Calculated properties

* O1-NiO2 (P-3m1), -0.8% uniaxial strain along [1-100]: rVV10 (remark: doubtful: it relaxed to a cell whose proportions differ from the given one's by over 8%) volume 9.9 Å3/atom
* Al5Ag (C2/m, #12): r2SCAN-L volume 16.2 Å3/atom
* HgZnCaF6 (Imm2, #44): DFT-r2SCAN volume 12.6 Å3/atom
* PbCa4O5 (I4/m, #87): DFT-r2SCAN volume 14.6 Å3/atom
* Li4SrAs2 (R-3m): r2SCAN+SOC volume 19.2 Å3/atom
* Ga4AsPSb2 (I-4, #82), +1.5% uniaxial deformation along [100]: DFT-PBEsol volume 24.8 Å3/atom
* Ca5As8 (C2/m, #12): optPBE-vdW volume 26.1 Å3/atom
* AlZr3C (Pm-3m, #221): SCAN+rVV10 volume 18.3 Å3/atom
* PbH2CdO2Cl2 (P3m1): MACE-MPA-0 (machine-learned potential) volume 17.8 Å3/atom
* MgBa3O (Pm-3m, #221): SevenNet-0 (machine-learned potential) volume 36.0 Å3/atom
* ZnMgO2 (P-6m2, #187), under 3 GPa: DFT-PBEsol volume 11.0 Å3/atom
* Ba2SF2 (P-3m1, #164): vdW-DF-C09 volume 24.3 Å3/atom
* h-BN (P63/mmc): GFN1-xTB (tight binding) volume 9.3 Å3/atom; vs measured: volume 9.04 Å³/atom (diffraction)
* cubic GaSb, under 4.5 GPa: vdW-DF3-opt2 volume 26.9 Å3/atom
* PbZn2O4 (Cmmm, #65): DFT-HSE06 volume 12.6 Å3/atom
* Pd2Fe7 (P-31m): DFT-r2SCAN (remark: doubtful: the cells may be in different spin or electronic states, so their differences needn't come from the stated change) volume 13.0 Å3/atom
* InGa2Rh (I-4m2, #119): DFT-r2SCAN volume 16.5 Å3/atom
* HfMgO3 (C2/m, #12): SevenNet-0+D3(BJ) (machine-learned potential) volume 12.5 Å3/atom
* PdAu (Cm): DFT-PBEsol volume 15.8 Å3/atom
* NbTaSr2O7 (Cm, #8), (001) plane strained biaxially by -1.5%: DFT-PBEsol volume 17.4 Å3/atom
* Al2InNP2 (Imm2, #44), (001) plane strained biaxially by -1.5%: DFT-r2SCAN volume 18.0 Å3/atom
* Cd4SSe2Te (P-4m2, #115), under 6 GPa: Stillinger-Weber (force field) volume 25.7 Å3/atom
* Ag3PSe4 (P-43m): BLYP volume 28.1 Å3/atom
* In3Hg2CdSb3S3 (Cm, #8): AM05 volume 30.7 Å3/atom
* PtTiSi (F-43m, #216), under 6 GPa: PET-OMAD-S (machine-learned potential) volume 16.1 Å3/atom
* La2CoNiSe6 (R-3): DFT-HSE06 volume 21.3 Å3/atom
* RbSbTe2 (R3m, #160): DFT-r2SCAN volume 37.8 Å3/atom
* Ga3N2Sb (Cm, #8): HSE12 volume 16.1 Å3/atom
* SnNa2K2O4 (C2/m, #12): WC volume 16.1 Å3/atom
* ZnCu2Br4 (P-42m, #111): GFN1-xTB (tight binding) volume 27.0 Å3/atom
* Mo4TiNb (Cmmm, #65): SevenNet-l3i5 (machine-learned potential) volume 16.3 Å3/atom
* BaAg2S2 (I41/amd): PET-OMAD-S (machine-learned potential) volume 25.7 Å3/atom; vs measured: BaAg2S2 (P-3m1): volume 23.97 Å³/atom (diffraction)